We ran MACE-MPA-0+D3(BJ) (machine-learned potential) on Ti$_2$ZrHfSe$_8$ [No. 25] and found that its formation energy from the elements is -1.09 eV/atom. When Nb8C5N [Cmmm] (-1% biaxial strain in the (010) plane) is calculated with GGA-PBE, the average DOS within approximately ±0.4 eV of the Fermi level is 0.414 states/eV per atom. We ran rev-vdW-DF2 on HCl [No. 107] (under 1 GPa) and found that its atomic volume is 17.3 Å³/atom. Experiment gives HCl (Cmc21) at ambient pressure a volume of 19.77 Å³/atom (diffraction). When La2AuCuSe4 [Pma2] (-2.4% biaxial strain in the (001) plane) is calculated with GGA-PBEsol (remark: doubtful: differences from other cells or methods may come from unequal k-meshes, smearings or other settings), the orientationally averaged effective hole mass (harmonic average) is 0.764 m_0. When L12 Ru$_3$Nb (under 7.5 GPa) is calculated with PET-OMAD-S (machine-learned potential), the longitudinal sound velocity v$_l$ (polycrystalline) is 6.374 km s⁻¹, the polycrystalline transverse sound velocity is 3.318 km s⁻¹ and the Debye temperature Θ$_D$ from the average sound velocity is 459.7 K. When Pt$_2$Ir$_2$GeSi$_3$ [No. 6] is calculated with PET-OMat-S (machine-learned potential), the lowest zone-centre optic mode frequency (negative when imaginary) is 54.76 cm^-1. When ZrHfO$_4$ [No. 119] is calculated with GGA-PBEsol, the length of lattice vector a is 3.986 Å, the c is 10.56 Å, the ρ$_{calc}$ is 6.602 g/cm3 and the average nearest-neighbor distance is 2.057 Å. We ran GGA-PBEsol on Hf$_7$CN$_6$ [No. 166] and found that its formation energy from the elements is -1.86 eV/atom. When C [R-3m] (+2.4% biaxial strain in the (0001) plane) is calculated with vdW-DF2, the E(ε) − E(0) is 33.80 meV atom⁻¹ and the average in-plane normal stress (+ tensile, − compressive) is 23.28 GPa. We ran MACE-MPA-0 (machine-learned potential) on SnCuNi$_2$ [No. 225] and found that its Hill-averaged shear modulus G$_H$ is 27.98 GPa, its modulus of elasticity (Hill average) is 79.10 GPa, its c$_{11}$ is 153.3 GPa, its c$_{12}$ is 152.3 GPa, its c$_{44}$ is 90.66 GPa and its Voigt-Reuss-Hill Poisson ratio ν$_{VRH}$ is 0.414. We ran LDA on AuScH4 [Cmmm] and found that its calculated band gap is 0.00 eV. We ran GGA-PBE on AlAsO$_4$ [No. 82] and found that its length of lattice vector a is 5.173 Å, its c is 7.622 Å and its ρ$_{calc}$ is 2.701 g/cm3. In the lab, AlAsO4 (alarsite, P3121) shows a density of 3.32 g/cm³. When ZnMgO$_2$ [No. 160] (under biaxial strain of +1.6% in the (0001) plane) is calculated with GGA-PBEsol, the static dielectric constant κ is 7.9. When GaAuH$_4$ [No. 65] is calculated with rev-vdW-DF2, the atomic volume is 11.6 Å³/atom. When rock-salt CsCl is calculated with HSE, the calculated band gap is 6.16 eV. As measured, CsCl (Pm-3m) has a band gap of 8.1 eV. When NbTaLi$_2$O$_6$ [No. 83] is calculated with r²SCAN, the average electron effective mass is 0.48 m_0. We ran GGA-PBE on Nb$_2$TaAsO$_{10}$ [No. 6] (remark: doubtful: it relaxed to a cell whose proportions differ from the given one's by over 8%) and found that its average electron effective mass is 1.25 m_0. When Ni$_6$FeMn [No. 123] (+2% axial strain in the [001] direction) is calculated with LDA, the average DOS within approximately ±0.2 eV of the Fermi level is 0.918 states/eV per atom, the spin polarisation near the Fermi level is -12.48 %, the maximum local spin moment is 2.961 Bohr magnetons, the E(ε) − E(0) is 2.479 meV atom⁻¹ and the uniaxial normal stress (compression negative) is 3.925 GPa. We ran GGA-PBE on RhTbSi$_3$ [No. 107] (under biaxial strain of -0.75% in the (001) plane) and found that its atomic volume is 17.0 Å³/atom. When Cd$_3$SrF$_8$ [No. 221] is calculated with HSE06@PBE, the calculated E$_g$^dir is 5.647 eV. When ZrO2 [P42/nmc] is calculated with LDA, the static dielectric constant κ is 39.9. Experiment gives it a static permittivity of 26 (tetragonal, ceramic, 298 K, at 100 kHz). When Al$_2$GaIn$_3$Sb$_6$ [No. 115] (under biaxial strain of +2% in the (001) plane) is calculated with MACE-MPA-0 (machine-learned potential), the lowest zone-centre optic mode frequency (negative when imaginary) is 35.38 cm^-1. We ran rigid-ion Morse (force field) on TiMg$_2$SiO$_6$ [No. 146] and found that its c$_{44}$ is 56.38 GPa, its Voigt-Reuss-Hill Poisson ratio ν$_{VRH}$ is 0.306, its longitudinal sound velocity v$_l$ (polycrystalline) is 8.741 km s⁻¹, its polycrystalline transverse sound velocity is 4.624 km s⁻¹ and its Debye temperature Θ$_D$ from the average sound velocity is 716.5 K. We ran PET-OMAD-S (machine-learned potential) on VHf$_4$C$_5$ [No. 166] and found that its bulk elastic modulus is 244 GPa.